Calculated properties

| Crystal | Space group | Case | experimental value | Theory | Remark | Result |
|---|---|---|---|---|---|---|
| monoclinic MoW<sub>3</sub>GeSi<sub>7</sub> | Pm | -3% (010) biaxial strain | - | LDA (VWN) | - | theoretical energy band gap 0.0 eV |
| CrNbO4 | I-4m2 | +1% biaxial strain in the (110) plane, other dimensions held | unstrained CrNbO4 (alloy, P42/mnm): band gap 2.39 eV (UV-vis diffuse reflectance) | LDA+U | - | theoretical energy band gap 0.8 eV |
| orthorhombic ordered GaP<sub>0.75</sub>As<sub>0.25</sub> | Amm2 | pressure: 3 GPa | - | r2SCAN meta-GGA | - | average electron effective mass 0.35 mₑ |
| orthorhombic SnGeSi<sub>2</sub>O<sub>8</sub> | Immm | uniaxially strained by +1% along [100] | - | CHGNet 0.3.0 (machine-learned potential) | - | elastic strain energy 1.156 meV/atom; tension-positive uniaxial stress 3.875 GPa |
| monoclinic InAuS<sub>3</sub> (indium gold sulfide) | Cc | -1.5% (001) biaxial strain | - | PET-OMAD-S (machine-learned potential) | - | volume per atom 23 Å^3/atom |
| orthorhombic BaCaZr<sub>2</sub>O<sub>6</sub> (barium calcium zirconium oxide) | Amm2 | - | - | MACE-MPA-0 (machine-learned potential) | without LO-TO splitting | highest optical phonon frequency at Γ 757 cm^-1 |
| Tl3Cl2I | P-6m2 | - | - | RPBE | - | theoretical energy band gap 2.2 eV |
| monoclinic MoW<sub>2</sub>GeSi<sub>5</sub> | Cm | uniaxially strained by -2% along [010] | - | SevenNet-l3i5 (machine-learned potential) | - | volume per atom 14 Å^3/atom |
| monoclinic In<sub>3</sub>Ga<sub>3</sub>Al<sub>2</sub>N<sub>8</sub> (indium gallium aluminum nitride) | Cm | +1.5% (100) biaxial strain | - | DFT (PBE) | - | longest center-to-vertex distance in the N coordination polyhedron 2.206 Å; (100) out-of-plane strain -0.826 % |
| hcp aluminum | P6<sub>3</sub>/mmc | - | - | optB88-vdW | - | density of states N(E) averaged over approximately E<sub>F</sub> ± 0.2 eV 0.433 states/eV per atom; ⟨v<sub>F</sub>⟩ 14.91 10⁵ m/s |
| trigonal In4TeSeS2 | P3m1 | (0001)-plane biaxial strain: +3%, cell clamped out of plane | - | PBE+D3(BJ) | - | elastic strain energy 12.75 meV/atom; mean in-plane stress σ<sub>∥</sub> (positive = tensile) 2.192 GPa |
| ScLuAl2O6 | P-3m1 | - | - | MACE-MPA-0 (machine-learned potential) | without LO-TO splitting | highest optical phonon frequency at Γ 775 cm^-1 |
| monoclinic tantala (Ta<sub>2</sub>O<sub>5</sub>) | C2/m | -0.5% (001) biaxial strain | unstrained Ta2O5 (Amm2): band gap 4.0 eV (powder, diffuse reflectance) | optB88-vdW | - | theoretical direct band gap 2.119 eV |
| elpasolite-type InAgCs<sub>2</sub>F<sub>6</sub> | - | uniaxially strained by +3% along [001] | - | GLLB-SC | doubtful | hole conductivity effective mass (directional harmonic mean) 1.823 mₑ |
| cubic MnCoAlSi (manganese cobalt aluminum silicide) | F-43m | uniaxially strained by -0.75% along [111] | - | DFT (PBE) | - | lowest optical-branch frequency at the BZ center (negative for an imaginary mode) 236.8 cm^-1 |
| monoclinic YAl<sub>3</sub>O<sub>6</sub> (yttrium aluminum oxide) | C2/m | -2.4% (001) biaxial strain | - | vdW-DF-cx | - | average electron effective mass 0.43 mₑ |
| WNbTe4 | - | sheet | - | DFT (PBEsol) | - | electron work function 5.0 eV |
| cubic indium monosulfide (InS) | Fm-3m | - | InS (Pnnm): volume 23.29 Å³/atom (diffraction) | MACE-MPA-0 (machine-learned potential) | - | volume per atom 23 Å^3/atom |
| NaNbO3 | R3m | - | NaNbO3 (Pbcm): smallest direct gap 4.45 eV (295 K, spectroscopic ellipsometry) | GW (G0W0 from PBE) | - | theoretical direct band gap 4.971 eV |
| Ti3C2Si | P63/mmc | +0.8% biaxial strain in the (0001) plane | - | DFT (PBE) | - | density of states N(E) averaged over approximately E<sub>F</sub> ± 0.4 eV 0.316 states/eV per atom; elastic strain energy 1.376 meV/atom; mean in-plane stress σ<sub>∥</sub> (positive = tensile) 3.096 GPa |
| orthorhombic ordered Sc<sub>0.75</sub>Al<sub>0.25</sub>N | Cmmm | +2% strain along [001], no Poisson relaxation | - | DFT-LDA | doubtful: the gap is so narrow that the bands may be crossed or inverted | theoretical direct band gap 0.041 eV |
| monoclinic titanium orthosilicate (TiSiO<sub>4</sub>) | P2 | uniaxially strained by -2.4% along [010] | - | SCAN | - | theoretical direct band gap 4.150 eV |
| cubic Fe-Pt-Ni-Ga compound FePtNiGa | F-43m | - | - | DFT (PBE) | - | volume per atom 13 Å^3/atom |
| rhombohedral ordered Hf<sub>0.5</sub>Zr<sub>0.5</sub>C | R-3m | using the HfTiC<sub>2</sub> cell parameters | - | MS2 | - | density of states N(E) averaged over approximately E<sub>F</sub> ± 0.2 eV 0.130 states/eV per atom |